{"compound": "La2Mo3O12", "space_group": "No. 113", "method": "r2SCAN + spin-orbit coupling", "electronic band gap at the r2SCAN+SOC level [eV]": 4.16, "experimental value": "La2Mo3O12 (crystalline La2Mo3O12 with isolated MoO4 tetrahedra, C2/c): band gap 3.6 eV (powder, diffuse reflectance)"}
{"compound": "Mn2AuC", "space_group": "P63/mmc", "method": "r2SCAN", "bare plasma frequency ω_pl [eV]": 2.36, "Fermi-surface rms average of v_F [×10⁵ m/s]": 2.64, "ρ·λ [×10⁻¹⁶ Ω m²]": 25.8, "lowest free-carrier plasma energy [eV]": 1.85, "largest principal value of ω_p [eV]": 2.57, "ρλ along the most favorable axis [×10⁻¹⁶ Ω m²]": 21.5}
{"compound": "CaCoSn3", "space_group": "I4mm", "method": "r2SCAN", "ε″ (interband, 3 eV)": 15, "ε″ (interband, 5 eV)": 7.5}
{"compound": "Cu3SnO4", "space_group": "Cm", "method": "r2SCAN", "volume magnetization μ_0M [T]": 0.12, "spin polarisation at the Fermi level [%]": -95}
{"compound": "KFeMo2O8", "space_group": "No. 15", "method": "r2SCAN+U", "elastic constant C11 [GPa]": 89.2, "elastic constant C12 [GPa]": 26.5, "elastic constant C13 [GPa]": 16.3, "elastic constant C22 [GPa]": 56.5, "elastic constant C23 [GPa]": 30.4, "elastic constant C33 [GPa]": 24.1}
{"compound": "ZrTaMn2", "space_group": "No. 123", "method": "r2SCAN", "computed energy gap [eV]": 0.00}
{"compound": "La6PuO12", "space_group": "No. 148", "method": "r2SCAN", "magnetic moment [Bohr magnetons per atom]": 0.11}
{"compound": "Ni2FeS4", "space_group": "Imma", "method": "r2SCAN", "mean atomic volume [Å3/atom]": 14.7, "experimental value": "Ni2FeS4 (Fd-3m): volume 15.14 Å³/atom (diffraction)"}
{"compound": "EuPdIn4", "space_group": "Cmcm", "method": "r2SCAN", "average Bader volume per Eu atom [Å³]": 21.6, "average Bader volume per Pd atom [Å³]": 22.2, "average Bader volume per In atom [Å³]": 24.9}
{"compound": "CaTi2Pd9", "space_group": "No. 123", "method": "r2SCAN", "Ti quadrupolar coupling constant C_Q (absolute value) [MHz]": 0.946, "highest nuclear quadrupole resonance frequency of titanium [MHz]": 0.203}
{"compound": "Na3Cu(CO3)(PO4)", "space_group": "No. 11", "method": "r2SCAN", "electron density-of-states effective mass [m_e]": 10, "300 K effective density of conduction-band states N_C [per cm³]": 8.5e+20, "gap to the next-higher conduction band in the same spin channel [eV]": 0.08, "valence-band hole effective mass [m_e]": 6.2, "hole DOS effective mass [m_e]": 6.2, "effective valence band density of states (300 K) [per cm³]": 3.9e+20}
{"compound": "NbNiAl", "space_group": "I4mm", "method": "r2SCAN", "ε″ (interband, 0.5 eV)": 41, "ε″ (interband, 0.75 eV)": 44, "ε″ (interband, 1 eV)": 33, "ε″ (interband, 1.25 eV)": 38, "ε″ (interband, 1.5 eV)": 26, "ε″ (interband, 2 eV)": 20}
{"compound": "Y2Pt8B", "space_group": "No. 38", "method": "r2SCAN", "elastic constant C11 [GPa]": 321, "elastic constant C12 [GPa]": 159, "elastic constant C13 [GPa]": 130, "elastic constant C22 [GPa]": 230, "elastic constant C23 [GPa]": 150, "elastic constant C33 [GPa]": 243}
{"compound": "La5Ru3", "space_group": "No. 2", "method": "r2SCAN", "shortest La–Ru bond length [Å]": 2.48}
{"compound": "Cs2ReBr6", "space_group": "No. 225", "method": "r2SCAN+rVV10", "electron density-of-states effective mass [m_e]": 2.6, "300 K effective density of conduction-band states N_C [per cm³]": 1.1e+20, "gap to the next-higher conduction band in the same spin channel [eV]": 0.12, "valence-band hole effective mass [m_e]": 2.3, "hole DOS effective mass [m_e]": 3.2, "effective valence band density of states (300 K) [per cm³]": 1.4e+20}
{"compound": "Eu4Mg3H14", "space_group": "No. 189", "method": "r2SCAN", "energy separation between the spin-up and spin-down valence band maxima [eV]": 2.47, "conduction band edge splitting ΔE_c between spin channels [eV]": 0.51}